Simulation summary

PdCd in Pm-3m, on the lattice of PdIn by PBEsol+SOC (remark: doubtful) => mean Fermi velocity ⟨vF⟩ 7.640 10⁵ m/s
Ti3Sn in Pm-3m, +0.8% biaxial strain in the (001) plane by DFT (LDA) => mean Fermi velocity ⟨vF⟩ 1.974 10⁵ m/s, strain energy Es 0.031 meV per atom, mean in-plane stress σ∥ (positive = tensile) 0.078 GPa
EuNi in Cmcm, on the lattice of EuPd by DFT-r2SCAN => mean Fermi velocity ⟨vF⟩ 0.539 10⁵ m/s, spin polarisation near the Fermi level 92.72 %, max. atomic spin moment ms 6.542 μB
InBi in P-6m2, +2% uniaxial strain along [0001], other dimensions held by r2SCAN+D3(BJ) => mean Fermi velocity ⟨vF⟩ 10.05 10⁵ m/s
VAu in Pm-3m by DFT-r2SCAN => mean Fermi velocity ⟨vF⟩ 4.629 10⁵ m/s, spin polarisation near the Fermi level 37.79 %, G_VRH 51.21 GPa, Young's modulus (Voigt–Reuss–Hill average) 137.7 GPa, max. atomic spin moment ms 2.281 μB, Voigt-Reuss-Hill Poisson ratio ν_VRH 0.344
AuAgIn2 in P3m1 by BLYP (remark: doubtful) => mean Fermi velocity ⟨vF⟩ 8.150 10⁵ m/s
AuGa in P21/m by BLYP (remark: doubtful) => mean Fermi velocity ⟨vF⟩ 9.227 10⁵ m/s
L12 PtCu3, +3% uniaxial strain along [110] by DFT-HSE06 (remark: doubtful) => mean Fermi velocity ⟨vF⟩ 8.369 10⁵ m/s
Nb2C in P-3m1 by DFT (LDA) (remark: doubtful) => mean Fermi velocity ⟨vF⟩ 2.792 10⁵ m/s
alpha-Ta2C by DFT-PBEsol (remark: doubtful) => mean Fermi velocity ⟨vF⟩ 4.075 10⁵ m/s
BaIn3 in Pm-3m by DFT (LDA) (remark: doubtful) => mean Fermi velocity ⟨vF⟩ 6.803 10⁵ m/s
TaMo in Fd-3m, on the lattice of WMo by OFR2 (remark: doubtful) => mean Fermi velocity ⟨vF⟩ 7.333 10⁵ m/s
YBi in Pm-3m by DFT-PBEsol (remark: doubtful) => mean Fermi velocity ⟨vF⟩ 3.429 10⁵ m/s
hcp Cd in P63/mmc, at 4.5 GPa by rSCAN (remark: doubtful) => mean Fermi velocity ⟨vF⟩ 12.99 10⁵ m/s
ZrPd in P4/nmm, on the lattice of NbPd by DFT-HSE06 (remark: doubtful) => mean Fermi velocity ⟨vF⟩ 3.842 10⁵ m/s
Ca2In in I4/mmm by r2SCAN+rVV10 => mean Fermi velocity ⟨vF⟩ 6.026 10⁵ m/s
Lu2IrCo in P4/mmm, at 5 GPa by DFT-PBEsol => mean Fermi velocity ⟨vF⟩ 4.499 10⁵ m/s, spin polarisation near the Fermi level 28.47 %, max. atomic spin moment ms 0.464 μB
ScBi in Pm-3m by SCAN (remark: doubtful) => mean Fermi velocity ⟨vF⟩ 3.138 10⁵ m/s
CsDyO2 in R-3m, on the lattice of RbDyO2 by OFR2 => mean Fermi velocity ⟨vF⟩ 0.567 10⁵ m/s, spin polarisation near the Fermi level -100 %, max. atomic spin moment ms 4.761 μB
Au2NiSn in P4/mmm by HSE12s (remark: doubtful) => mean Fermi velocity ⟨vF⟩ 8.067 10⁵ m/s
WRhNi2 in I4/mmm, -1.5% biaxial strain in the (100) plane by DFT-HSE06 => mean Fermi velocity ⟨vF⟩ 4.849 10⁵ m/s
LiAg3 in Pm-3m by DFT-HSE06 => mean Fermi velocity ⟨vF⟩ 11.21 10⁵ m/s
AuPTe in Cm, +2.4% uniaxial strain along [010] by DFT-PBEsol (remark: doubtful) => mean Fermi velocity ⟨vF⟩ 6.448 10⁵ m/s
L12 Fe3Pt, +4.5% uniaxial strain along [110] by v2-sregTM => mean Fermi velocity ⟨vF⟩ 3.727 10⁵ m/s, spin polarisation near the Fermi level -65.55 %, max. atomic spin moment ms 2.893 μB; vs experiment: unstrained Fe3Pt (Pm-3m): ordered moment 2.7 μB (for Fe)
HfZr2In in P4/mmm by SCAN (remark: doubtful) => mean Fermi velocity ⟨vF⟩ 3.186 10⁵ m/s
Ni3Ga in I4/mmm by DFT-PBEsol => mean Fermi velocity ⟨vF⟩ 1.831 10⁵ m/s
YAgCuSn in F-43m, on the lattice of YAgCuPb by optPBE-vdW (remark: doubtful) => mean Fermi velocity ⟨vF⟩ 8.262 10⁵ m/s
MgAg2Zn in P4/mmm by WC (remark: doubtful) => mean Fermi velocity ⟨vF⟩ 12.40 10⁵ m/s
AsAlNSb in P3m1, on the lattice of InAlNSb by r2SCAN+D3(BJ) (remark: doubtful) => mean Fermi velocity ⟨vF⟩ 7.450 10⁵ m/s
CuNi in Pmma by DFT-r2SCAN (remark: doubtful) => mean Fermi velocity ⟨vF⟩ 2.281 10⁵ m/s
alpha-Hg in R-3m by DFT-HSE06 (remark: doubtful) => mean Fermi velocity ⟨vF⟩ 14.78 10⁵ m/s
Fe2NiPd in P4/mmm by DFT-PBEsol (remark: doubtful) => mean Fermi velocity ⟨vF⟩ 4.753 10⁵ m/s